{"compound": "TaAu", "space_group": "Pmmn", "method": "PET-OMAD-S (machine-learned potential)", "remark": "without LO-TO splitting", "highest Γ-point phonon frequency [cm-1]": 157}
{"compound": "K4Na2PAs", "space_group": "P-6m2", "method": "HISS", "remark": "without LO-TO splitting", "highest Γ-point phonon frequency [cm-1]": 177}
{"compound": "CaPtPb2O6", "space_group": "Cmmm", "system": "uniaxial strain ε = +4.5% along [100]", "method": "DFT-HSE06", "remark": "without LO-TO splitting", "highest Γ-point phonon frequency [cm-1]": 645}
{"compound": "Ni4MgSb", "space_group": "C2/m", "method": "DFT-r2SCAN", "remark": "without LO-TO splitting", "highest Γ-point phonon frequency [cm-1]": 363}
{"compound": "BaSrPdGa", "space_group": "R3m", "system": "4 GPa", "method": "DFT-r2SCAN", "remark": "without LO-TO splitting", "highest Γ-point phonon frequency [cm-1]": 200}
{"compound": "Hg3Bi2I2", "space_group": "P-1", "method": "rVV10", "remark": "doubtful: it relaxed to a cell whose proportions differ from the given one's by over 8%; without LO-TO splitting", "highest Γ-point phonon frequency [cm-1]": 143}
{"compound": "TiSi4C5", "space_group": "P3m1", "method": "DFT-r2SCAN", "remark": "without LO-TO splitting", "highest Γ-point phonon frequency [cm-1]": 900}
{"compound": "L12 FePd3", "space_group": "Pm-3m", "system": "biaxially strained by +4.5% in the (110) plane, cell otherwise fixed", "method": "SevenNet-l3i5 (machine-learned potential)", "remark": "without LO-TO splitting", "highest Γ-point phonon frequency [cm-1]": 213}
{"compound": "IrPdCuGa", "space_group": "F-43m", "system": "under biaxial strain of +2% in the (001) plane", "method": "PET-MAD-S 1.6 (machine-learned potential)", "remark": "without LO-TO splitting", "highest Γ-point phonon frequency [cm-1]": 213}
{"compound": "ZnBi2Te", "space_group": "R3m", "method": "rev-vdW-DF2", "remark": "without LO-TO splitting", "highest Γ-point phonon frequency [cm-1]": 172}
{"compound": "Cd3HgSTe3", "space_group": "Pm", "method": "Stillinger-Weber (force field)", "remark": "without LO-TO splitting", "highest Γ-point phonon frequency [cm-1]": 339}
{"compound": "KTaO3", "space_group": "Pm-3m", "system": "[001]–[110] shear strain: +3.6%", "method": "DFT-HSE06", "remark": "without LO-TO splitting", "highest Γ-point phonon frequency [cm-1]": 546, "expt.": "unstrained KTaO3 (Pm-3m): highest zone-centre phonon = 543 cm⁻¹ (powder, 300 K, infrared reflectivity)"}